First-principles data

- WS$_{2}$ (space group P6$_{3}$/mmc, No. 194), 2D sheet, thickness of 2 layers: DFT-PBE electron affinity 3.92 eV; vs experiment: WS2 (R3m): electron affinity = 3.62 eV (film, 1 layer, inverse photoemission with UPS)
- Bi$_{2}$Te$_{2}$S (space group R$\bar{3}$m, No. 166), 2D sheet, thickness of 2 layers: PBEsol+D3(BJ) electron affinity 4.60 eV
- InGaSeTe (space group R3m), sheet, 1 layer: revPBE+D3(BJ) (remark: doubtful) electron affinity 3.53 eV
- hexagonal Y$_{2}$O$_{3}$ (space group P$\bar{3}$m1, No. 164), (11$\bar{2}$0) facet, film 7.3 angstroms in thickness: revTPSS electron affinity 1.34 eV; vs experiment: Y2O3 (Ia-3): electron affinity = 1.84 eV
- HfZrSe4 (space group P21/m), sheet, 1 layer: HSE03 electron affinity 4.97 eV
- ZrSiC$_{2}$ (space group R3m, No. 160), (11$\bar{2}$0) facet, film 9.9 angstroms in thickness: rSCAN electron affinity 2.79 eV
- Sr$_{2}$TiSnO$_{6}$ (space group I4/m, No. 87), (100) facet, film 11.2 angstroms in thickness: DFT-PBEsol electron affinity 3.60 eV
- GaAl2As3 (space group I-4m2), (100) surface, 10.1 Å film: r2SCAN+D3(BJ) electron affinity 4.43 eV